Ni (nickel)
functional: PW91
single-crystal elastic constant C12: 158.2 GPa
single-crystal elastic constant C44: 124.4 GPa
largest single-site spin moment (m_max): 0.655 μ_B
ν (Hill average): 0.299
polycrystalline longitudinal sound velocity: 5.958 km s⁻¹
speed of sound (shear waves, polycrystal): 3.188 km s⁻¹
observed: C12 = 154.9 GPa (single crystal, 300 K), C44 = 124.7 GPa (fcc), ordered moment = 0.6 μB (fcc, for Ni, 0 K, neutron diffraction), Poisson's ratio = 0.312 (293 K, unmagnetised, soft), longitudinal speed of sound = 5.63 km/s (293 K, isotropic solid), transverse speed of sound = 3.15 km/s (298 K, isotropic average from elastic moduli)

bcc elemental iron [Im-3m]
functional: PBEsol
single-crystal elastic constant C12: 173.5 GPa
single-crystal elastic constant C44: 131.5 GPa
largest single-site spin moment (m_max): 2.135 μ_B
ν (Hill average): 0.297
polycrystalline longitudinal sound velocity: 6.520 km s⁻¹
speed of sound (shear waves, polycrystal): 3.505 km s⁻¹
observed: C12 = 146 GPa (single crystal, derived from measured Young's and shear moduli), C44 = 112 GPa (bcc, extrapolated to 0 K), ordered moment = 2.2 μB (for Fe, polarized neutron diffraction), Poisson's ratio = 0.29 (polycrystal, 295 K), longitudinal speed of sound = 5900 m/s (typical value), transverse speed of sound = 3240 m/s, or 3.24 km/s (293 K)